DFT results

compound  symmetry  functional  computed band gap [eV]  observed
SrZn2As2  P-3m1  r2SCAN  0.70  -
pyroxene-type iron metagermanate  -  HSE06  1.81  -
Cu8Ga7SbO16  P1  HSE06  1.76  -
Ba(AsF6)2 (barium hexafluoroarsenate)  P-4m2  HSE06+D3  8.29  -
V2HgCeO8  I-4m2  HSE06  3.17  -
Mg2SnO4  Imma  r2SCAN+rVV10  2.22  -
Cu12RuO16P3  Cm  HSE06  0.76  -
Ba2CaMoO6  Fm-3m  r2SCAN  2.50  -
Nb2BaK2O7  I4/mmm  HSE06  2.87  -
LaAg(CO3)2  Pmc21  HSE06  4.29  -
alpha-triberyllium dinitride  -  r2SCAN+rVV10  3.95  Be3N2 (Ia-3): band gap 3.8 eV (film, ellipsometry)
MgCrO4 (magnesium chromate(VI))  Cmcm  r2SCAN+rVV10  2.67  -
LiIn5O8  F-43m  r2SCAN+rVV10  1.54  -
Ba4GeSiS8  Pmc21  HSE06  3.57  -
monoclinic digallium trisulfide  -  DD-r2SCANH with spin-orbit coupling  3.51  band gap 3.2 eV
ordered Hg0.75Zn0.25Te  I-42m  HSE06  0.47  -